{"compound": "Ba2In2O5", "space_group": "Ima2", "system": "Ti substituting for In (4-fold site), 1 in 8", "method": "r2SCAN", "cell length a [Å]": 16.88, "cell length b [Å]": 6.114, "cell length c [Å]": 5.974, "avg. dopant–NN distance (4 neighbors) [Å]": 1.832, "volume change per atom [%]": 0.225}
{"compound": "tetragonal LaAgMoWO8", "space_group": "I-4, no. 82", "method": "PET-OMat-S (machine-learned potential)", "second-order elastic constant C44 [GPa]": 13.43, "highest zone-center phonon frequency of the computed cell [1/cm]": 859.7, "mixing energy relative to LaAgMo2O8 and LaAgW2O8 in the I-4 structure [meV/atom]": -1.482, "Poisson's ratio from the Hill-averaged bulk and shear moduli": 0.371, "aggregate compressional wave velocity V_P [km/s]": 3.917, "S-wave velocity of the polycrystalline material [km/s]": 1.775}
{"compound": "Ag9Ga2Sn", "space_group": "P4/mmm", "system": "neutral Ag vacancy (site 4 of 4), 24-atom cell, from the pure elements", "method": "PET-OMAD-S (machine-learned potential)", "formation enthalpy [eV]": 0.58}
{"compound": "hexagonal Ti2V2AlN3", "space_group": "P63/mmc, no. 194", "system": "substitutional S on the N site (S_N) (next to 6 Ti), 16.7% S", "method": "PBEsol", "N(E) within ~0.4 eV of E_F [states/eV per atom]": 0.598}
{"compound": "Ca2MnO4", "space_group": "Cmce", "method": "r²SCAN+rVV10", "remark": "not the ground state", "largest on-site spin moment [μB]": 2.742, "measured": "Ca2MnO4 (I41/acd): ordered moment 2.6 μB (for Mn, 1.5 K, neutron powder diffraction)"}
{"compound": "ε-Ag3Sn(100)", "space_group": "Pmmn, no. 59", "system": "7.2 Å film", "method": "PET-MAD-S 1.6 (machine-learned potential)", "surface energy per unit area [J m⁻²]": 0.72}
{"compound": "hexagonal lanthanum indate(10-10)", "space_group": "P63/mmc, no. 194", "system": "13.2 Å film", "method": "HSE06", "surface energy per unit area [J m⁻²]": 0.72}
{"compound": "orthorhombic ordered Sn0.1Ge0.9", "space_group": "Imm2, no. 44", "method": "LDA", "N(E) within ~0.4 eV of E_F [states/eV per atom]": 0.046}
{"compound": "TaFe2Al", "space_group": "P4/mmm", "system": "Sn substituting for Al, 1 in 8", "method": "PET-OMAD-S+D3(BJ) (machine-learned potential)", "ΔE_sub [eV]": 1.17}
{"compound": "zircon-type lutetium orthovanadate", "space_group": "I41/amd, no. 141", "system": "substitutional Cd on the Lu site (Cd_Lu), 1 in 8", "method": "r2SCAN", "cell length a [Å]": 7.024, "cell length c [Å]": 6.237, "avg. dopant–NN distance (8 neighbors) [Å]": 2.411, "volume change per atom [%]": 0.592}
{"compound": "monoclinic Sr2UCu2S5(010)", "space_group": "C2/m, no. 12", "system": "7.8 Å film", "method": "PBEsol", "average nearest-neighbor distance [Å]": 2.419, "film thickness measured between the outermost atomic centers [Å]": 6.951, "closest atom–atom distance [Å]": 2.186}
{"compound": "rhombohedral CoPt2Al4(0001)", "space_group": "R-3m, no. 166", "system": "6.8 Å film", "method": "HSE06", "remark": "doubtful: it includes the strain energy of another functional's geometry", "surface energy per unit area [J m⁻²]": 1.58}